| formula | symmetry | case | functional | result | measured |
|---|---|---|---|---|---|
| hexagonal Hf2P | #189 | +3% isotropic strain within the (0001) plane | MS2 | density of states within about 0.2 eV of the Fermi level 0.880 states/eV per atom | - |
| TiMoSe4 | - | sheet | PBEsol | work function 5.60 eV | - |
| triclinic Tl2PbSe3 | #2 | cell parameters taken from Tl2SnSe3 | HSE06 | calculated band gap 0.00 eV | - |
| orthorhombic LiRh4Au2Cd | #47 | - | LDA | density of states within about 0.2 eV of the Fermi level 1.446 states/eV per atom | - |
| orthorhombic GeSiO4 | #20 | +1% isotropic strain within the (010) plane | HSE06+D3(BJ) | calculated band gap 6.30 eV | - |
| Li2CaSiO4 | P3121 | - | PBEsol | lattice constant a 4.932 Å; lattice constant c 12.09 Å; density 2.857 g/cm³; mean distance to the nearest neighbour 1.801 Å; shortest distance from Li to its first shell of neighbours 1.887 Å; longest distance from Li to its first shell of neighbours 1.966 Å | - |
| trigonal NaInBr4 | #156 | uniaxially strained by -1.5% along [11-20], zero transverse strain | PBE+D3(BJ) | mean distance to the nearest neighbour 2.860 Å; shortest distance from Br to its first shell of neighbours 2.827 Å; longest distance from Br to its first shell of neighbours 3.294 Å | - |
| tetragonal TaW4GeSi9 | #107 | -0.5% isotropic strain within the (001) plane | PBE | density of states within about 0.4 eV of the Fermi level 0.198 states/eV per atom; energy relative to the unstrained cell 1.037 meV/atom; mean in-plane stress, positive in tension -2.357 GPa | - |
| LiNiHfO4 | Cmcm | - | r²SCAN | largest spin moment on one atom 1.030 μB | - |
| tetragonal Cs2PbSnI6 | #123 | - | HSE06@PBE | calculated smallest direct gap 1.326 eV | CsPb0.5Sn0.5I3 (alloy, Pnma): band gap 1.34 eV (film, optical absorption) |
| Nb2O5 | I4/mmm | - | PBE | calculated smallest direct gap 1.000 eV | Nb2O5 (orthorhombic, Pbam): band gap 3.5 eV |
| tetragonal VWO5 | #107 | - | LDA | energy of formation -2.44 eV per atom | - |